First-principles data

We ran DFT (PBEsol) on InSnCu4 (F-43m) and found that its cell volume per atom is 14.8 Å³/atom.
When Sb2Se5 (C2/c) is calculated with r2SCAN meta-GGA, the average distance from the Se site to its first coordination shell is 2.720 Å.
We ran DFT (PBEsol) on BaPtZn$_2$Sn (I4mm) and found that its cell volume per atom is 22.6 Å³/atom.
We ran r²SCAN+D3(BJ) on Hf$_2$SnSSe$_5$ (Cm) (+2% uniaxial strain along [010]) and found that its strain energy is 3.235 meV per atom and its σ (uniaxial, tension positive) is 2.009 GPa.
When GaAlSeS (P3m1) (-2% biaxial strain in the (0001) plane) is calculated with evGW0@r²SCAN, the computed bandgap is 2.51 eV.
We ran r2SCAN meta-GGA on Au$_2$HgSiTe$_4$ (I$\bar{4}$2m) and found that its volumetric mass density is 7.596 g cm⁻³, its average distance from each atom to its closest neighbor is 2.644 Å, its lattice parameter along the a axis is 6.353 Å, its lattice parameter c is 12.27 Å and its ⟨d⟩ from the Hg site to its 4 NNs is 2.889 Å.
When RbCu$_3$SSe (P3m1) is calculated with r2SCAN meta-GGA, the electron effective mass m* is 0.45 m0.
When ordered Na$_{0.5}$Li$_{1.5}$O (P$\bar{4}$m2) is calculated with PET-MAD-S 1.6+D3(BJ) (machine-learned potential) (remark: without LO-TO splitting), the highest-frequency Γ mode without LO–TO splitting is 645 cm-1.
We ran PET-OMat-S (machine-learned potential) on Mg$_2$La$_3$Zn (Cmmm) and found that its min. optical phonon freq. at Γ (imag. as negative) is 31.82 cm-1.
We ran r2SCAN meta-GGA on CdSb$_2$ (I4$_1$22) (-1.5% biaxial strain in the (110) plane) and found that its lattice parameter along the a axis is 8.688 Å, its lattice parameter c is 4.997 Å, its volumetric mass density is 6.270 g cm⁻³, its average distance from each atom to its closest neighbor is 2.847 Å, its minimum first-shell coordination distance d$_{min}$ of Cd is 2.886 Å and its maximum first-shell bond length around cadmium is 2.901 Å.
We ran HSE06 hybrid DFT on NiCu3Ag2 (P-3m1) (-1% uniaxial strain along [0001]) (remark: without LO-TO splitting) and found that its highest-frequency Γ mode without LO–TO splitting is 259 cm-1.
When Ca$_3$Sc$_2$O$_6$ (I4/mmm) is calculated with vdW-DF2, the formation energy per atom is -3.49 eV per atom.
When ordered Sn$_{0.5}$Ge$_{0.5}$S$_2$ (I$\bar{4}$) (+4.5% biaxial strain in the (100) plane, other dimensions held) is calculated with HSE06 hybrid DFT (remark: without LO-TO splitting), the highest-frequency Γ mode without LO–TO splitting is 387 cm-1.
When Cu$_2$Ag (Fd$\bar{3}$m) is calculated with r2SCAN meta-GGA, the electron mean free path at room temperature is 24.12 nm.
When HfRuIrGa (F$\bar{4}$3m) is calculated with DFT-LDA, the D(E) averaged from about 0.2 eV below to about 0.2 eV above E$_F$ is 0.086 states/eV per atom, the G$_H$ is 113.0 GPa, the VRH Young's modulus is 294.7 GPa, the C$_{11}$ is 391.8 GPa, the C$_{12}$ is 181.1 GPa and the C$_{44}$ is 118.3 GPa.
When Ba$_3$InO$_5$ (I4/mcm) is calculated with DFT (PBEsol), the C$_{33}$ is 129.3 GPa, the C$_{44}$ is 29.89 GPa, the maximum zone-centre phonon frequency ω$_{max}$ of the modelled cell is 591.1 cm-1, the Voigt-Reuss-Hill Poisson ratio ν$_{VRH}$ is 0.322, the polycrystalline longitudinal sound velocity is 4.135 km s⁻¹ and the transverse acoustic velocity v$_T$ in polycrystalline form is 2.118 km s⁻¹.
Measurements on SiC (27-layer polytype, R3m) at ambient pressure find a volume of 10.34 Å³/atom (diffraction). We ran GFN1-xTB (tight binding) on 4H-silicon carbide (at 2.5 GPa) and found that its cell volume per atom is 11.2 Å³/atom.
When In$_7$PAs$_6$ (R3m) (at 6 GPa) is calculated with r2SCAN meta-GGA (remark: without LO-TO splitting), the highest-frequency Γ mode without LO–TO splitting is 348 cm-1.
In experiments on unstrained BiFeO3 (R3c), the volume is 12.40 Å³/atom (10 K, diffraction). When rhombohedral BiFeO3 (R3c) (+2% biaxial strain in the (10-10) plane) is calculated with DFT (PBEsol), the cell volume per atom is 12.4 Å³/atom.
We ran HSE06 hybrid DFT on K$_3$RbBeP$_2$ (R3m) and found that its computed E$_g$^dir is 1.882 eV.
When HgTe (F-43m) is measured, the formation enthalpy is -33.9 kJ/mol (298 K). We ran HSE06 hybrid DFT on mercury telluride (P4$_2$/mnm) and found that its formation energy per atom is -0.24 eV per atom.
We ran r²SCAN+SOC on ScPdAuSn (F$\bar{4}$3m) and found that its cell volume per atom is 18.4 Å³/atom.
When BaSn2I6 (R-3m) is calculated with HSE06 hybrid DFT, the computed E$_g$^dir is 2.561 eV.
When Na$_2$SnBr$_4$ (Cmmm) is calculated with HISS+SOC, the computed E$_g$^dir is 3.791 eV.
When ZrPt3S8 (P-3m1) (on the lattice of Hf3ZrS8) is calculated with rVV10, the min. optical phonon freq. at Γ (imag. as negative) is -102.6 cm-1.
We ran BEEF-vdW on TiNbMoCo (F-43m) (remark: without LO-TO splitting) and found that its highest-frequency Γ mode without LO–TO splitting is 247 cm-1.
When hafnium monosulfide (I4$_1$md) (-1% biaxial strain in the (001) plane) is calculated with MACE-MPA-0+D3(BJ) (machine-learned potential), the min. optical phonon freq. at Γ (imag. as negative) is 98.79 cm-1.
When RbIn2TlSe4 (P-6m2) (-1% biaxial strain in the (10-10) plane) is calculated with DFT (PBEsol) (remark: without LO-TO splitting), the highest-frequency Γ mode without LO–TO splitting is 202 cm-1.
We ran optB88-vdW on InGaAl2SbAs3 (Cm) (remark: doubtful: it includes the strain energy of another functional's geometry) and found that its formation energy per atom is -0.34 eV per atom.
We ran DFT-LDA on CuAl$_2$AsSe$_2$ (I$\bar{4}$m2) and found that its computed E$_g$^dir is 0.805 eV.
When In$_3$Al$_2$N$_2$P$_3$ (R3m) is calculated with DFT (PBEsol), the G$_H$ is 39.64 GPa, the VRH Young's modulus is 104.0 GPa, the C$_{11}$ is 150.4 GPa, the C$_{12}$ is 63.36 GPa, the C$_{13}$ is 56.41 GPa and the C$_{33}$ is 180.2 GPa.
When Al2NP (Pmn21) is calculated with PET-OMAD-S (machine-learned potential), the compression modulus is 117 GPa.